NiCuAl₂(110) surface in Fm3̄m, cubic, 10.3 Å thin film | r2SCAN+rVV10 | γ_surf 1.68 J m-2
MoNi₇ in P6̄m2, hexagonal, Mo_Ni⁰ (site 3 of 3), 24 atoms per supercell | r²SCAN | average outward displacement of the defect's nearest neighbors 0.031 Å | largest host-atom relaxation distance 0.061 Å
Sr₂SiS₄ in P2₁/m, monoclinic, I_S (site 2 of 3), 1 out of 16 | TASK | theoretical width of the largest electronic gap close to EF 1.877 eV | theoretical energy of the lowest unoccupied state relative to the highest occupied state 1.506 eV; vs measured: Sr2SiS4 (P21/m): optical gap = 4.35 eV (roughly, the onset of absorption, at an unstated temperature, by diffuse reflectance, on a powder)
Y₂Cu₃InGa₄ in P4̄m2, tetragonal, Cuᵢ⁰, 30-atom cell, μi = μi(pure element) | vdW-DF3-opt2 (remark: doubtful: it includes the strain energy of another functional's geometry) | defect formation enthalpy ΔHf 1.13 eV